Formula	Symmetry	System	Functional	Remark	Result	measured
V2Pt9Ga	P4/mmm	-	PBEsol	-	E_form -0.47 eV/atom	-
AgAlS2	Pna2_1	(010) slab, t_film = 15.7 Å	HISS	-	calculated energy band gap 3.76 eV	bulk AgAlS2 (chalcopyrite, I-42d): band gap = 3.13 eV
Mg2MnSe3	Cm	neutral vacant Se site (next to 2 Mg and 2 Mn), 30 atoms/cell	DD-r2SCANH	not the ground state	calculated width of the largest electronic gap close to E_F 2.924 eV; calculated occupied-unoccupied gap 2.924 eV; total magnetization of the cell 25 Bohr magnetons; highest spin magnetic moment among all atomic sites 4.572 Bohr magnetons	-
ferroelectric LiTaO3	R3c	Al substituting for Li, 1 in 8	PBEsol	doubtful: the moment doesn't fit the electron count, so bands are partly filled on this k-mesh	calculated width of the largest electronic gap close to E_F 3.630 eV; calculated occupied-unoccupied gap 0.000 eV	undoped LiTaO3 (R3c): band gap = 4.5 eV (UV absorption edge)
CsHS2O7	P-1	-	PBEsol	-	calculated width of the largest electronic gap close to E_F 5.584 eV; calculated occupied-unoccupied gap 5.584 eV	-
wurtzite BP	-	substitutional Sn on the B site, 6.25% Sn substitution	HSE06	-	calculated width of the largest electronic gap close to E_F 1.349 eV; calculated occupied-unoccupied gap 0.000 eV	undoped BP (F-43m): band gap = 2.0 eV (298 K)
Sr3Ni3Ga4	R3m	(11-20) slab, t_film = 15.4 Å	r2SCAN	-	D(E) averaged from about 0.2 eV below to about 0.2 eV above E_F 0.570 states/eV per atom	-
Ta4Mo3	C2/m	(100) surface, 5.1 Å film	EAM (force field)	-	specific surface energy 2.57 J m⁻²	-
Pb5STe3Se	Imm2	-	HSE06	-	E_form -0.48 eV/atom	-
SrPtZn	P-6m2	substitutional Ni on the Zn site, sublattice concentration 1/8	optB88-vdW	doubtful: it includes the strain energy of another functional's geometry	substitutional energy 0.71 eV	-
Rh2In2Sn	P-3m1	(10-10) surface, 11.5 Å film	v2-sregTM	-	E_vac − E_F 4.50 eV	-
Ba2BiNbO6	I4/m	neutral antisite Nb on the Bi sublattice, 40 atoms/cell	r2SCAN	doubtful	highest spin magnetic moment among all atomic sites 0.761 Bohr magnetons	-
Pd5InSe	P4/mmm	-	PBEsol	-	D(E) averaged from about 0.4 eV below to about 0.4 eV above E_F 0.424 states/eV per atom	-
Ti3Ru2Au	P4/mmm	-	r2SCAN	-	atomic volume 15.4 Å³/atom	-
MgHg2S3	Cmc2_1	(100) slab, t_film = 6.1 Å	PBEsol	-	CBM depth below vacuum 4.07 eV	-
Ba2SrTiAl2O9	P-3m1	-	PBEsol	-	E_form -2.88 eV/atom	-
Ba2Cd2Sb3	C2/m	-	PBEsol	doubtful: it relaxed to a cell whose proportions differ from the given one's by over 8%	D(E) averaged from about 0.4 eV below to about 0.4 eV above E_F 0.080 states/eV per atom	-
CoNi	-	(001) film, about 8 Å thick ({10-11} on the underlying hexagonal axes), with Ir for the outermost Co	HLE17	-	net spin moment 0.94 μB/atom	-
PuOF	P4/nmm	(100) slab, t_film = 7.8 Å	r2SCAN	-	ionization energy 2.03 eV	-
IrCoPbO6	P-31m	-	HSE06	-	net spin moment 0.14 μB/atom	-
InMnGaF6	P312	neutral F interstitial, supercell size: 27 atoms, reference: pure elements	OFR2	doubtful: it includes the strain energy of another functional's geometry	defect formation enthalpy ΔH_f -2.02 eV	-
InAlSe2	Cc	(010) slab, t_film = 13.0 Å	PBEsol	-	specific surface energy 0.27 J m⁻²	-
LaNiGeN	P4/nmm	(100) slab, t_film = 3.8 Å	HSE06	-	calculated energy band gap 0.00 eV	-
LaPdSb2	P4/nmm	-	OFR2	doubtful: it includes the strain energy of another functional's geometry	E_form -0.94 eV/atom	-